* V3Si (trivanadium silicide) [P4/mmm]: LDA E_form -0.3 eV per atom [experimental value: V3Si (A15, Pm-3n): formation enthalpy = -37 kcal/mol (298 K)]
* CdB2SiO6 [R-3]: HSE06+BSE binding energy of the lowest Q = 0 exciton 0.530 eV, E_X (lowest bright state) 5.912 eV, n_BSE(589 nm) 1.851
* Pt2S8Se2Sn3 [P3m1]: HSE06+D3(BJ) E_form -0.5 eV per atom
* C5CrSi3Ti [P3m1]: HSE06 calculated band gap 0.8 eV
* AlGaMgSSeTe2 [P1], under biaxial strain of +0.5% in the (010) plane: HSE06 calculated E_g^dir 2.782 eV
* Pd2SnY [Fm-3m]: HSE06 average volume per atom 19 Å3/atom [experimental value: volume = 18.96 Å³/atom (diffraction)]
* BIn2LaRu2 [P4/mmm]: SCAN E_form -0.5 eV per atom
* Al5NbTaTi [P4/mmm]: PET-OMat-S (machine-learned potential) lowest ω_opt(Γ) (< 0 if imaginary) 122.0 cm^-1